Simulation summary

Task: estimate the r2SCAN+U result for sodium molybdenum fluoride (Na3MoF6) in P2_1/c, No. 14.
Answer: electron density of states mass 0.36 m_e, effective density of conduction states at 300 K 5.4e+18 per cm³, distance to the next conduction band of its spin 0.78 eV, distance to the conduction bottom of the other spin 0.28 eV, hole density of states mass 26 m_e and effective density of valence states at 300 K 3.3e+21 per cm³

Q: What does r2SCAN+rVV10 give for C6H5AgN2S in P2_12_12_1, No. 19?
A: The energy above hull is 253 meV/atom, the cohesive energy is 4.85 eV/atom and the density is 2.22 g/cm³.

Task: estimate the r2SCAN meta-GGA result for FeSeS in Pmn2_1, No. 31.
Answer: electron density of states mass 3.4 m_e, effective density of conduction states at 300 K 1.6e+20 per cm³, distance to the next conduction band 0.00 eV, hole mass 1.0 m_e, hole density of states mass 1.6 m_e and effective density of valence states at 300 K 5e+19 per cm³

Q: What does r2SCAN+U+rVV10 give for lead mercury manganese chloride (PbHgMn2Cl8) in P2/m, No. 10?
A: The distance to the next valence band of its spin is 0.01 eV.

Q: What does r2SCAN+rVV10 give for AuBi2 intermetallic in Pa-3, No. 205?
A: The wavelength (dip in reflectance) is 510 nm and the reflectance (dip in reflectance) is 63 %.

Q: What does r2SCAN meta-GGA give for CrMn4Co10Ga5 intermetallic in R-3m, No. 166?
A: The formation energy is -0.19 eV/atom.

Q: What does r2SCAN+rVV10 give for δ-CaTeO3?
A: The bulk modulus is 30 GPa.

Task: estimate the r2SCAN meta-GGA result for EuNp(PO4)2 in P-1, No. 2.
Answer: sizes of spin moments (with spin-orbit coupling, Eu) 6.31 μB, sizes of spin moments (with spin-orbit coupling, Np) 3.02 μB and net spin moment (with spin-orbit coupling) 9.84 μB per formula unit

Q: What does r2SCAN+rVV10 give for La4PdSe2S in P2/m, No. 10?
A: The bulk modulus is 73 GPa.

Task: estimate the r2SCAN meta-GGA result for Sr11In7 intermetallic in Fm-3m, No. 225.
Answer: states at the Fermi level per eV per atom of its element (Sr 4d) 0.27, states at the Fermi level per eV per atom of its element (In 5s) 0.010 and states at the Fermi level per eV per atom of its element (In 5p) 0.42

Q: What does r2SCAN meta-GGA give for Au4In2Sn intermetallic in R-3m, No. 166?
A: The electrons per atom (filled shells, Sn 5s) is 1.7, the band centre from the Fermi level (filled shells, Sn 5s) is -7.00 eV, the electrons per atom (filled shells, Sn 5p) is 2.5 and the band centre from the Fermi level (filled shells, Sn 5p) is -3.66 eV.

Task: estimate the r2SCAN meta-GGA result for YMg5Rh2 intermetallic in Immm, No. 71.
Answer: nearest neighbours (Mg–Rh) 2.63 Å and nearest neighbours (Y–Rh) 2.97 Å

Q: What does r2SCAN meta-GGA give for Nb5Pt intermetallic in Cmmm, No. 65?
A: The permittivity at 633 nm (ε1) is -12 and the permittivity at 633 nm (ε2) is 34.

Task: estimate the r2SCAN+rVV10 result for lithium barium uranium telluride (LiBa2UTe5) in Cmc2_1, No. 36.
Answer: electron density of states mass 3.5 m_e, effective density of conduction states at 300 K 1.7e+20 per cm³, distance to the next conduction band of its spin 0.00 eV, hole mass 1.2 m_e, hole density of states mass 1.1 m_e and effective density of valence states at 300 K 2.8e+19 per cm³

Task: estimate the r2SCAN meta-GGA result for lanthanum magnesium boride (LaMgB12) in P4/mmm, No. 123.
Answer: reflectance (450 nm) 35 %, reflectance (550 nm) 28 %, reflectance (633 nm) 21 % and reflectance (650 nm) 19 %

Task: estimate the r2SCAN meta-GGA result for CaAu2P in Cm.
Answer: permittivity at 633 nm (ε1) 10 and permittivity at 633 nm (ε2) 3.9

Task: estimate the r2SCAN + spin-orbit coupling result for alpha-SrHfSe3.
Answer: r2SCAN gap with the coupling 0.48 eV

Q: What does r2SCAN+U+rVV10 give for cobalt oxide (CoO2) in Cm, No. 8?
A: The formation energy is -0.81 eV/atom.

Q: What does r2SCAN meta-GGA give for Lu4N2S3 in C2/m, No. 12?
A: The electrons per atom (filled shells, Lu 5d) is 1.5, the band centre from the valence band top (filled shells, Lu 5d) is -2.46 eV, the electrons per atom (filled shells, Lu 4f) is 14, the band centre from the valence band top (filled shells, Lu 4f) is -3.47 eV, the electrons per atom (filled shells, N 2p) is 4.1 and the band centre from the valence band top (filled shells, N 2p) is -1.59 eV.

Task: estimate the r2SCAN+rVV10 result for BaSiAs2 in C2/c, No. 15.
Answer: hole mass (along b) 1.1 m_e, hole mass (at 3° from the normal to the bc plane) 1.1 m_e and hole mass (at 3° from c) 5.0 m_e

Q: What does r2SCAN+rVV10 give for strontium indium phosphide (SrInP) in P3m1, No. 156?
A: The mean electron effective mass is 0.42 m_e.

Task: estimate the HSE06 hybrid DFT result for K2NaNbOF5 in I4mm, No. 107.
Answer: computed band gap 3.27 eV

Q: What does r2SCAN meta-GGA give for Ag2AsS2 in C2/m, No. 12?
A: The volume is 22.9 Å³/atom.
Experiment gives Ag2AsS2 (Pc) a volume of 21.05 Å³/atom (diffraction).

Q: What does r2SCAN meta-GGA give for ZrNb2Mo in P4/mmm?
A: The interband ε2 (0.5 eV) is 102, the interband ε2 (0.75 eV) is 45, the interband ε2 (1 eV) is 30, the interband ε2 (1.25 eV) is 29, the interband ε2 (1.5 eV) is 32 and the interband ε2 (2 eV) is 28.

Task: estimate the r2SCAN meta-GGA result for LaAuAl intermetallic in Imm2, No. 44.
Answer: formation energy -0.82 eV/atom

Task: estimate the r2SCAN meta-GGA result for V8C2N in C2/m, No. 12.
Answer: states at the Fermi level per eV per atom of its element (V 3d) 0.75, states at the Fermi level per eV per atom of its element (C 2p) 0.054 and states at the Fermi level per eV per atom of its element (N 2p) 0.054

Q: What does HSE06 hybrid DFT give for cerium actinium oxide (CeAc3O6) in R-3, No. 148?
A: The sizes of the largest moments within atomic spheres (Ce) is 0.94 μB.

Task: estimate the r2SCAN meta-GGA result for Ca2Pt2Zn3 intermetallic in C2/m, No. 12.
Answer: interband ε2 (0.5 eV) 57, interband ε2 (0.75 eV) 53, interband ε2 (1 eV) 44, interband ε2 (1.25 eV) 29, interband ε2 (1.5 eV) 18 and interband ε2 (2 eV) 9.0

Task: estimate the r2SCAN shifted to the HSE06 gap result for Rb2Sr2TeO6 in C2/m.
Answer: refractive index at 589 nm (nearly perpendicular to the ab plane) 1.70, refractive index at 589 nm (at 7° from a) 1.73 and refractive index at 589 nm (along b) 1.73

Task: estimate the r2SCAN+U result for Li2NiMn(PO4)2 in P2_1/m, No. 11.
Answer: net magnetic moment 0.00 μB/atom

Task: estimate the r2SCAN meta-GGA result for BaLa2Zn3 in P4/mmm.
Answer: width of hyperbolic range 0.00 eV and mean interband ε2 from 800 to 2500 nm 34

Task: estimate the r2SCAN meta-GGA result for CrCoAlB2 in Amm2 (remark: metallic, and in good metals electrons carry most of the heat).
Answer: bulk over shear modulus 1.39, longitudinal sound speed 8.21 km/s, transverse sound speed 4.97 km/s, mean sound speed 5.49 km/s, Debye temperature 779 K and minimum lattice thermal conductivity 2.3 W/(m K)